Computed values

tetragonal Al₂Ga₃InN₆ in P-4m2, tetragonal
functional: PET-OMAD-S (machine-learned potential)
remark: without LO-TO splitting
highest Γ-point phonon frequency: 756 1/cm

Cs3Bi2Br9 in P-3m1, -3% biaxial strain in the (0001) plane
functional: DFT (r2SCAN)
remark: without LO-TO splitting
highest Γ-point phonon frequency: 195 1/cm
experimental value: unstrained Cs3Bi2Br9 (P-3m1): highest zone-centre phonon = 191.1 cm⁻¹ (powder, 295 K, Raman scattering)

CsKIn2Pb2 in P4mm, +1.12% shear strain between [100] and [001]
functional: DFT (r2SCAN)
remark: without LO-TO splitting
highest Γ-point phonon frequency: 127 1/cm

tetragonal gallium orthoniobate (GaNbO₄) in I-4, tetragonal
functional: DFT (r2SCAN)
remark: without LO-TO splitting
highest Γ-point phonon frequency: 1031 1/cm

Ag2HgSnS2Se2 in Fmm2
functional: DFT (r2SCAN)
remark: without LO-TO splitting
highest Γ-point phonon frequency: 315 1/cm

tetragonal Cu₄Ca₄SbAs₃ in I4mm, tetragonal, at 10 GPa
functional: DFT (r2SCAN)
remark: without LO-TO splitting
highest Γ-point phonon frequency: 274 1/cm

rhombohedral GaAu₂Sr in R-3m, rhombohedral
functional: hybrid DFT (HSE06)
remark: without LO-TO splitting
highest Γ-point phonon frequency: 165 1/cm

Al3NPAs in P3m1, -1% uniaxial strain along [1-100]
functional: DFT (r2SCAN)
remark: without LO-TO splitting
highest Γ-point phonon frequency: 715 1/cm

monoclinic ZrNaAsO₅ in C2/c, monoclinic
functional: DFT (PBEsol)
remark: without LO-TO splitting
highest Γ-point phonon frequency: 896 1/cm

monoclinic lutetium dititanate (Lu₂Ti₂O₇) in C2/m, monoclinic, -1.5% uniaxial strain along [001]
functional: DFT (PBEsol)
remark: without LO-TO splitting
highest Γ-point phonon frequency: 847 1/cm

RbKLi2Se2 in P4mm
functional: DFT (r2SCAN)
remark: without LO-TO splitting
highest Γ-point phonon frequency: 365 1/cm

orthorhombic Hg₄ZnSTe₄ in Imm2, orthorhombic
functional: DFT (PBEsol)
remark: without LO-TO splitting
highest Γ-point phonon frequency: 221 1/cm

monoclinic HfK₂Cl₂I₄ in C2/m, monoclinic
functional: r2SCAN+D3(BJ)-ATM
remark: without LO-TO splitting
highest Γ-point phonon frequency: 298 1/cm

monoclinic Sc₄AsSb₂Bi in P2/m, monoclinic, -3.6% biaxial strain in the (001) plane, other dimensions held
functional: DFT (PBEsol)
remark: without LO-TO splitting
highest Γ-point phonon frequency: 285 1/cm

rhombohedral TiBi₂CaO₆ in R3, rhombohedral, at 6 GPa
functional: DFT (r2SCAN)
remark: without LO-TO splitting
highest Γ-point phonon frequency: 694 1/cm

tetragonal Pt₂Nb₃ in I4/mmm, tetragonal
functional: PET-OMat-S (machine-learned potential)
remark: without LO-TO splitting
highest Γ-point phonon frequency: 229 1/cm

cubic AlMn₂Mo in Fm-3m, cubic, -1.5% biaxial strain in the (001) plane
functional: DFT (PBEsol)
remark: without LO-TO splitting
highest Γ-point phonon frequency: 377 1/cm

tetragonal AlInP₂ in P-4m2, tetragonal
functional: DFT (PBEsol)
remark: without LO-TO splitting
highest Γ-point phonon frequency: 413 1/cm

trigonal Zn₄Ca₂S₅Se in P3m1, trigonal
functional: MACE-MPA-0 (machine-learned potential)
remark: without LO-TO splitting
highest Γ-point phonon frequency: 347 1/cm

orthorhombic sulphur (S) in Cmme, orthorhombic, at 8 GPa
functional: DFT (LDA)
remark: without LO-TO splitting
highest Γ-point phonon frequency: 739 1/cm
experimental value: S (Fddd) at ambient pressure: highest zone-centre phonon = 477 cm⁻¹ (the highest of the modes with A_g symmetry, below 20 K, by vibrational spectroscopy)

tetragonal CdMgLa₁₀ in I4/mmm, tetragonal
functional: DFT (r2SCAN)
remark: without LO-TO splitting
highest Γ-point phonon frequency: 194 1/cm

orthorhombic hafnium digermanide (HfGe₂) in Cmcm, orthorhombic, +1% uniaxial strain along [001]
functional: DFT (PBEsol)
remark: without LO-TO splitting
highest Γ-point phonon frequency: 236 1/cm

cubic InMgF₆ in Fm-3m, cubic
functional: PET-MAD-S 1.6 (machine-learned potential)
remark: without LO-TO splitting
highest Γ-point phonon frequency: 566 1/cm

monoclinic Sc₄CN in P2/m, monoclinic
functional: DFT (PBEsol)
remark: without LO-TO splitting
highest Γ-point phonon frequency: 567 1/cm